When rhombohedral ordered Mg₀.₅Zn₀.₅Se(101̄0) surface (space group No. 166) (slab thickness = 5.5 Å) is calculated with PBEsol, the theoretical band gap is 0.8 eV.
We ran HSEsol on trigonal ordered HgS₀.₅Se₀.₅(112̄0) surface (space group No. 156) (slab thickness = 4.3 Å) and found that its theoretical band gap is 2.3 eV.
We ran TPSS on the (001) surface of orthorhombic TiO₂ (titanium dioxide) (space group No. 62) (slab thickness = 13.5 Å) and found that its theoretical band gap is 2.8 eV. In experiments on bulk TiO2 (phase not stated), the band gap is 3.0 eV (298 K).
We ran rSCAN on a sheet of 2H-WTe2 (space group P63/mmc) (4 layers) and found that its theoretical band gap is 1.0 eV. Measurements on WTe2 (1T') find a band gap of 0.06 eV (monolayer, film, epitaxial, approximate, spin-orbit gap, STS and ARPES).
We ran PBEsol on hexagonal SiC (silicon carbide) (space group No. 187) and found that its theoretical band gap is 1.6 eV. Experiment gives SiC (4H, P63mc) a band gap of 3.23 eV (approximate).
When orthorhombic AgCuS (silver copper sulfide) (space group No. 63) is calculated with PBEsol (remark: doubtful: the gap is so narrow that the bands may be crossed or inverted), the theoretical band gap is 0.1 eV. When AgCuS (room-temperature orthorhombic (beta), Cmc21) is measured, the band gap is 0.9 eV (optical diffuse reflectance).
When the (11-20) surface of Al3As2Sb (space group P3m1) (4.2 Å film) is calculated with HSE06@PBE, the theoretical band gap is 2.4 eV.
We ran PBEsol on the (001) surface of MgSn2O5 (space group Cmcm) (5.1 Å film) and found that its theoretical band gap is 0.2 eV.
When triclinic Ti₂ZrHfO₈ (space group No. 1) is calculated with GW (G₀W₀@PBE), the theoretical band gap is 4.6 eV.
When the (100) surface of Na3VO4 (space group I-42m) (12.5 Å film) is calculated with r2SCAN, the theoretical band gap is 3.0 eV.
When a sheet of In2TeSe is calculated with HSE06, the theoretical band gap is 1.9 eV.
When cubic ordered GaAs₀.₇₅P₀.₂₅ (space group No. 215) is calculated with HSE06, the theoretical band gap is 1.4 eV. Experiment gives GaAs0.75P0.25 (alloy, F-43m) a band gap of 1.72 eV (film, photoluminescence).
When a 2D sheet of monoclinic ordered W₀.₅Mo₀.₅Te₂ (space group No. 8) (2L) is calculated with r²SCAN+D3(BJ), the theoretical band gap is 1.1 eV.
We ran RPBE on rhombohedral ordered Sn₀.₅Ge₀.₂₅Si₀.₂₅(112̄0) surface (space group No. 160) (4.3 Å film with H-terminated surfaces) and found that its theoretical band gap is 1.8 eV.
When hexagonal La2O3 (space group P-3m1) is calculated with PBE+D3(BJ), the theoretical band gap is 3.9 eV. Experiment gives it a band gap of 5.8 eV (hexagonal).
When pyrite-type zinc diselenide(110) surface (space group No. 205) (slab thickness = 8.8 Å) is calculated with PBE0@PBE, the theoretical band gap is 2.6 eV.
When the (100) surface of FeCoNi (space group I4mm) (6.1 Å film) is calculated with revPBE, the theoretical band gap is 0.0 eV.
We ran PBEsol on a 2D sheet of ordered Zr₀.₇₅Ti₀.₂₅S₂ and found that its theoretical band gap is 0.6 eV.
When MgO (magnesium oxide) is calculated with HSEsol, the theoretical band gap is 6.1 eV. As measured, it has a band gap of 7.83 eV (rock salt).
When a slab model of the (100) surface of Al₄Ba (~9 Å thick, outermost Al replaced by Pb) is calculated with PBE, the theoretical band gap is 0.0 eV.
When the (110) surface of cubic CoGe (cobalt monogermanide) (space group No. 221) (slab thickness = 12.2 Å) is calculated with AM05, the theoretical band gap is 0.0 eV. Experimentally, bulk CoGe (P213) has a band gap of 0 eV (metallic, no gap).
We ran PBE0 on orthorhombic ordered CdS₀.₂₅Se₀.₇₅ (space group No. 25) and found that its theoretical band gap is 2.4 eV.
We ran PBE+D3 on the (110) surface of CsCl-type LiAg (space group Pm-3m) (17.6 Å film) and found that its theoretical band gap is 0.0 eV.
We ran PBEsol on a slab model of the (100) surface of ordered Zr₀.₅Ti₀.₅Si (ca. 7 Å thick, in the ordered crystal's own setting, outermost Ti sites occupied by Hf) and found that its theoretical band gap is 0.0 eV.
When trigonal CuIrCs₄C₄ (space group No. 164) is calculated with PBEsol, the theoretical band gap is 0.9 eV.
We ran HSE06 on a 2D sheet of rhombohedral CdPSe₃ (space group No. 148) (2L) and found that its theoretical band gap is 2.2 eV. In the lab, bulk CdPSe3 (rhombohedral, R-3) shows a band gap of 2.28 eV.
When the (110) surface of InP (indium phosphide) (slab thickness = 12.6 Å) is calculated with r2SCAN, the theoretical band gap is 1.4 eV. Experimentally, bulk InP (F-43m) has a band gap of 1.35 eV (300 K).
We ran LDA on a 2D sheet of bulk Janus 3R-MoSSe (3L) and found that its theoretical band gap is 0.2 eV. As measured, MoSSe (Janus 1H monolayer, P3m1) has an optical gap of 1.75 eV (monolayer, 77 K, photoluminescence).
We ran PBE on the (010) surface of W4Ag (space group Fmmm) (6.7 Å film) and found that its theoretical band gap is 0.0 eV.
We ran HSE06 on InGa4Al3As8 (space group Pm) and found that its theoretical band gap is 1.5 eV.
We ran PW91 on the (0001) surface of hcp Co (space group P63/mmc) (6.0 Å film) and found that its theoretical band gap is 0.0 eV. As measured, bulk Co (P63/mmc) has a band gap of 0 eV (a metal, no gap).
When rhombohedral Zn₃S₂Se (space group No. 146) is calculated with HSE06@PBE, the theoretical band gap is 3.0 eV.